DFT results

compound	symmetry	case	theory	cell volume per atom [A^3/atom]	measured
Cs1 F5 Hf1	Cmm2	-	PBE0	18	-
Cr4 H3 O8	Cm	-	r2SCAN+U	8	-
GdNb2Mo3H4	P4/mmm	-	r2SCAN	12	-
Sr2ZnWO6	P21/c	-	r2SCANh	12	volume = 12.52 Å³/atom (diffraction)
Cl6 Cs2 In1 Y1	Fm-3m	-	r2SCAN	36	-
La2 O4 Se1 Si1	P2/c	-	PBE	17	-
Ba2 Pd1	P-3m1	-	r2SCAN+rVV10	46	-
P1 Pt4 Rb1	P4/n	spin-restricted	r2SCAN	27	-
Co1 Ga4 Mn1 Ni3	P4/mmm	-	r2SCAN	13	-
Mg4O(SO4)3	P-43m	-	r2SCAN	24	-
Bi1 F6 Ir1	R-3	-	r2SCAN	15	-
Ho3Ag2F11	Pm	-	r2SCAN	14	-
B2 Ir1 Mo2	Pnnm	spin-restricted	r2SCAN	11	B2 Ir1 Mo2 (Pnnm): volume = 11.20 Å³/atom (diffraction)
Au1 C2 Fe1 O6	P-1	-	r2SCAN	12	-
Ba3 O12 Tm2 W2	P-4m2	-	PBE	15	-
Mo1 S1 Te1	Pmma	-	r2SCAN+D4	22	-
gadolinium bismuthide	Fm-3m	-	r2SCAN+rVV10	32	-
Cs2ReCl6	Fm-3m	-	r2SCAN+rVV10	29	volume = 29.96 Å³/atom (diffraction)
As1 At3 Cd3	Amm2	-	r2SCAN+rVV10	38	-
Mn2 O6 Sb1 V1	P2₁/c	-	r2SCAN+U	11	-
cuprous sulfide	P42₁2	-	r2SCAN	17	Cu2S (P43212): volume = 15.02 Å³/atom (diffraction)
Au2 Hg1 Si1 Te4	I-4	-	r2SCAN+rVV10	30	-
Au1 Cl4 Cu1	P2/c	-	r2SCAN+D4	24	-
lanthanum dioxycarbonate	Ama2	-	PBE	15	-
BaZrBi	I4/mmm	-	r2SCAN	38	-
Be2 H5 Na1	P321	-	r2SCAN	9	-
Y2PtTe2	R-3m	-	PBE	33	-
BaThBi2	Fm-3m	-	r2SCAN+rVV10	34	-
Eu1 La1 O2 Se1	I4mm	-	r2SCAN	20	-
silicon dioxide	Ima2	-	r2SCAN0	15	SiO2 (P3121): volume = 12.56 Å³/atom (diffraction)
Mn2 O6 Pt1 Ti1	R3	-	r2SCAN+U	11	-
zinc aluminum selenide	I-4	-	HSEsol	24	volume = 23.58 Å³/atom (diffraction)